DFT results

* EuAu2Al2 intermetallic (No. 139): DFT-PBE calculated E_gap 0.00 eV
* strontium cadmium tungsten oxide (Sr2CdWO6) (No. 12): DD-r2SCANH with spin-orbit coupling calculated E_gap 5.34 eV
* C15 LaRu2 (No. 227): DFT-PBE calculated E_gap 0.00 eV; vs observed: band gap = 0 eV (Laves, a metal, no gap)
* AsK3S4 (No. 217): DD-RSH-CAM with spin-orbit coupling calculated E_gap 4.66 eV
* B2O6SrTi (No. 167): DFT (r2SCAN) calculated E_gap 3.56 eV
* strontium calcium ruthenium oxide (SrCaRu2O6) (No. 26): DFT (r2SCAN) calculated E_gap 0.00 eV
* LiPrW2O8 (P-1): hybrid DFT (HSE06) (remark: 4f levels left out) calculated E_gap 5.12 eV
* BaCaSn intermetallic (No. 129): hybrid DFT (HSE06) calculated E_gap 0.64 eV
* PtPb2 (I4/mmm): DFT-PBE calculated E_gap 0.00 eV
* Sc2Ti3CuSn3 intermetallic (No. 193): DFT-PBE calculated E_gap 0.00 eV
* CrF3MnO5Os2 (No. 31): DFT (r2SCAN) calculated E_gap 0.00 eV
* BeSO4 (Pc): PBE0 calculated E_gap 9.60 eV
* AlHTe (No. 198): DFT (r2SCAN) calculated E_gap 3.23 eV
* ClFeO3Sr2 (No. 107): r2SCAN+U calculated E_gap 3.13 eV
* C4H8PO4N3 (No. 1): r2SCAN+D4 calculated E_gap 3.73 eV
* lanthanum palladium iodide (La6PdI10) (No. 164): r2SCAN+rVV10 calculated E_gap 0.00 eV
* CsRbAu2 intermetallic (No. 189): DFT-PBE calculated E_gap 1.21 eV
* cesium arsenide (Cs3As7) (No. 4): hybrid DFT (HSE06) calculated E_gap 2.12 eV
* CaSO4 (P6222): DD-r2SCANH calculated E_gap 10.38 eV
* BaH2O2 (No. 19): DFT-PBE calculated E_gap 4.55 eV
* strontium zinc oxide (SrZnO2) (No. 62): r2SCAN+rVV10 calculated E_gap 2.77 eV; vs observed: SrZnO2 (Pnma): band gap = 3.95 eV (nanostructure, optical absorption edge)
* LiBiTe2 (R-3m): hybrid DFT (HSE06) calculated E_gap 1.59 eV
* BNi3Si2Ta3 (No. 189): DFT (r2SCAN) calculated E_gap 0.00 eV
* LiAuCl2 (P42/mbc): r2SCANh calculated E_gap 3.05 eV